Computed values

crystal	symmetry	system	lab value	theory	remark	result
MnNaP	No. 129	-	ordered moment = 3.63 μB (powder, for Mn, 15 K, neutron diffraction)	DFT-PBE	-	density of states within about 0.4 eV of the Fermi level 0.595 states/eV per atom; spin polarisation near the Fermi level -27.79 %; largest spin moment on one atom 1.527 μB
AuCu	P-6m2	-	AuCu (P4/mmm): volume = 14.39 Å³/atom (diffraction)	DFT-PBE	-	volume 15.3 Å³ per atom
beta-FeB	Pnma	-	formation enthalpy = -71.1 kJ/mol (orthorhombic, 298.15 K)	DFT-PBE	doubtful: it includes the strain energy of another functional's geometry	energy of formation -0.32 eV per atom
MoSiC2	P63mc	(11-20) surface, 7.7 Å film	-	DFT-PBEsol	-	mean distance to the nearest neighbour 1.888 Å; distance between the film's outermost nuclei 6.538 Å; shortest distance between two atoms 1.799 Å
Cd₆Se₅S	No. 157	-	-	DFT-PBEsol	-	volume 27.5 Å³ per atom
GaAlO3	R3c	Ti substituting for Ga, 1 in 8	-	DFT-PBE	-	net spin moment of the cell 0.925 μB; largest spin moment on one atom 0.786 μB
epsilon-GaSe	-	-	band gap = 2.0 eV (300 K)	PBEsol+D3(BJ)	-	calculated band gap 0.65 eV
Sn2Ge3	Cm	-	-	PET-OMat-S (machine-learned potential)	-	bulk modulus 47 GPa
Al₂NP	No. 160	(112̄0) surface, 3.4 Å slab	-	DFT-PBE	-	electron affinity 3.23 eV
AlWN₂	No. 156	(112̄0) surface, 5.9 Å slab	-	AM05	doubtful: it includes the strain energy of another functional's geometry	surface energy 1.54 J/m²
CoNi4Si10	C2/m	-	-	MACE-MPA-0 (machine-learned potential)	-	lowest optical phonon at the zone centre (negative if imaginary) 96.75 cm⁻¹
TiSiO₄	No. 187	Al replacing Si, substituted fraction x = 1/6	-	PBE0	doubtful	net spin moment of the cell 1 μB